First-principles data

1. Na2Tl2SiTe4 (space group Ibam): r2SCAN+rVV10 D_calc 5.09 g/cm3, cohesive energy 2.94 eV per atom
2. TaFeAs (space group F-43m): r2SCAN meta-GGA cell volume per atom 15 Å3/atom
3. Sr2GaNbO6 (space group I4/m): HSE06 hybrid DFT calculated electronic band gap 5.0 eV; vs experimental value: band gap = 3.8 eV (powder, diffuse reflectance)
4. CaICl2 (space group P2/m): r2SCAN+rVV10 D_calc 2.90 g/cm3, cohesive energy 3.59 eV per atom
5. Pr4Sc5Rh7O24 (space group P2_1/c): r2SCAN meta-GGA electronic dielectric constant 7.89, minimum optical vibrational frequency 27 cm⁻¹, highest phonon frequency at Γ with the non-analytical term correction 749 cm⁻¹, largest principal component of the Born dynamical charge on scandium 6.02 e, refractive index for light polarised along the slowest principal axis 2.93
6. NiAs-type ScTe (space group P63/mmc): r2SCAN+rVV10, from the optical spectrum ħω_p (Drude) 3.19 eV
7. RbHfF5 (space group Cmce): HSE06 hybrid DFT calculated lowest direct bandgap 9.13 eV
8. MgSn4O2(BO3)2 (space group P-4): DD-RSH-CAM with spin-orbit coupling calculated DD-RSH-CAM direct–fundamental gap difference Eg,dir − Eg 0.36 eV
9. ZrCl (space group P-3m1): r2SCAN+rVV10 D_calc 4.75 g/cm3, E_compound − E_competing phases 74 meV atom⁻¹, cohesive energy 5.16 eV per atom, DOS at EF 0.40 per eV per atom
10. CsCu3O2 (space group P-3m1): r2SCAN meta-GGA static dielectric constant ε0 8
11. Ta2CSe2 (space group R-3m): optB86b-vdW E_f -0.8 eV per atom
12. MnNiP (space group P-62m): r2SCAN meta-GGA net spin moment 0.0 μB per atom